First-principles data

Cr2CdSiO6 (P-3m1, no. 164)
functional: MACE-MPA-0 (machine-learned potential)
remark: doubtful: it relaxed to a cell whose proportions differ from the given one's by over 8%; without LO-TO splitting
highest zone-center phonon: 735 cm⁻¹

CdCs2Te2O6 (R-3m, no. 166)
functional: HSE06@PBE
theoretical smallest direct gap: 4.918 eV

yavapaiite-type MoBaP2O8, +1.6% biaxial strain parallel to (001), zero out-of-plane strain
functional: PBEsol
remark: doubtful: differences from other cells or methods may come from unequal k-meshes, smearings or other settings
largest spin moment on one atom: 1.664 μB
expt.: MoBaP2O8 (C2/m): ordered moment 1.42 μB (for Mo, with a calculated covalent form factor, at 1.5 K, by neutron diffraction, on a powder)

Ni6FeMn (P4/mmm, no. 123), biaxially strained by +1.6% in the (001) plane
functional: LDA
magnetic moment: 1.09 μB per atom